With r2SCAN+rVV10, we obtain for orthorhombic LaYMoO6 (Aea2) a cell volume per atom of 13.7 Å³/atom.
Calculations on chalcopyrite NaPN2 (I-42d) with r2SCANh yield a cell volume per atom of 10.7 Å³/atom. In experiments on it, the volume is 10.78 Å³/atom (diffraction).
With r2SCAN, we obtain for Sr2InTaO6 (P21/c) a K0 of 161 GPa.
Calculations on dolomite-type MgCd(CO3)2 (R-3) with HSE06 yield a calculated bandgap energy of 5.69 eV.
With HSE06, we obtain for orthorhombic tellurium(IV) oxide (Pca2_1) a formation energy from the elements of -0.91 eV/atom. Experiment gives TeO2 (P41212) a formation enthalpy of -322.7 kJ/mol, or -1.115 eV per atom.
Calculations on NaY(CO3)2 (R-3c) with r2SCAN yield a formation energy from the elements of -2.26 eV/atom.
Calculations on elpasolite Cs2NaScBr6 (Fm-3m) with r2SCAN+rVV10 yield a ρ of 4.08 g/cm3, a formation energy with respect to competing phases of -12 meV/atom and a cohesive energy Ec of 3.61 eV/atom.
Calculations on Cu2Cr2O7Cl2 (C2/m) with r2SCAN yield a formation energy from the elements of -1.32 eV/atom.
With PBE, we obtain for tetragonal titanium disilicide (I4_1/amd) a formation energy from the elements of -0.56 eV/atom. Experimentally, TiSi2 (Fddd) has a formation enthalpy of -42.9 kcal/mol (298 K).
Calculations on tetragonal CuGaBr4 (P-42c) with r2SCAN yield a formation energy from the elements of -0.78 eV/atom.
With r2SCAN, we obtain for rhombohedral Y3RhAl5 (R3m) a net magnetization of 0.00 μ_B/atom.
Calculations on YbAu (Pnma) with r2SCAN yield a cell volume per atom of 24.0 Å³/atom. When YbAu (Pm-3m) is measured, the volume is 22.62 Å³/atom (diffraction).
Calculations on pyrochlore lutetium dititanate (Fd-3m) with r2SCAN yield a ρ of 7.41 g/cm3, a formation energy with respect to competing phases of 19 meV/atom and a cohesive energy Ec of 7.04 eV/atom. In the lab, it shows a density of 7290 kg/m³, or 7.29 g/cm³.
With r2SCAN, we obtain for cubic Y7Fe6Co16 (Fm-3m) a formation energy from the elements of -0.10 eV/atom.
With r2SCAN, we obtain for KPd2O3 (R-3m) a ρ of 5.00 g/cm3, a formation energy with respect to competing phases of -63 meV/atom and a cohesive energy Ec of 3.84 eV/atom.
With HSE06, we obtain for trigonal NaLuW (P-3m1) a calculated bandgap energy of 6.25 eV.
Calculations on Hg3S2Cl2 (Cmcm) with r2SCAN yield a formation energy from the elements of -0.52 eV/atom.
Calculations on orthorhombic Nb5Ga13 (Cmmm) with PBE yield a K0 of 124 GPa.
With r2SCAN+rVV10, we obtain for orthorhombic tungsten dioxydifluoride (P2_12_12_1) a net magnetization of 0.00 μ_B/atom.
With r2SCAN+rVV10, we obtain for orthorhombic NbCI (Pmmn) a cell volume per atom of 23.0 Å³/atom.
Calculations on orthorhombic LuSeF (Pnma) with r2SCAN+rVV10 yield a cell volume per atom of 20.0 Å³/atom.
With r2SCAN+rVV10, we obtain for tetragonal Mn3Ni6Tl (I4/mmm) a ρ of 9.23 g/cm3, a formation energy with respect to competing phases of 158 meV/atom, a cohesive energy Ec of 4.27 eV/atom and a total density of states (TDOS) at EF of 0.62 per eV per atom.
With PBE, we obtain for orthorhombic ditantalum silicide (Pnma) a net magnetization of 0.00 μ_B/atom.
With an optimally tuned hybrid (PBE-based), we obtain for monoclinic LuBiTa2O8 (P2) an optimally tuned short-range exact-exchange fraction of 22.8 % and a Wannier spread Ω of the orbital used for tuning of 1.08 Å².
With r2SCAN, we obtain for orthorhombic NaCa2Ir3O9 (Cmcm) a calculated bandgap energy of 0.00 eV.
Calculations on monoclinic trisodium niobate (P2_1) with r2SCAN yield a K0 of 40 GPa.
With r2SCAN, we obtain for rhombohedral TlPb3PrTe5 (R3m) a formation energy from the elements of -0.80 eV/atom.
Calculations on AgAlSiTe4 (I-4) with r2SCAN yield a cell volume per atom of 31.1 Å³/atom.
With r2SCAN+D4, we obtain for monoclinic C2N2S (Cm) a cell volume per atom of 19.6 Å³/atom. In experiments on C2N2S (Pbca), the volume is 18.88 Å³/atom (diffraction).
With HSE06, we obtain for cubic Rb2TlInF6 (Fm-3m) a net magnetization of 0.00 μ_B/atom.
Calculations on Cd3SbI3 (Amm2) with r2SCAN+rVV10 yield a ρ of 4.96 g/cm3, a formation energy with respect to competing phases of 40 meV/atom and a cohesive energy Ec of 2.04 eV/atom.
Calculations on monoclinic Ra2BaPoO6 (C2/m) with HSE06 yield a calculated smallest direct gap of 3.69 eV and a ρ of 8.03 g/cm3.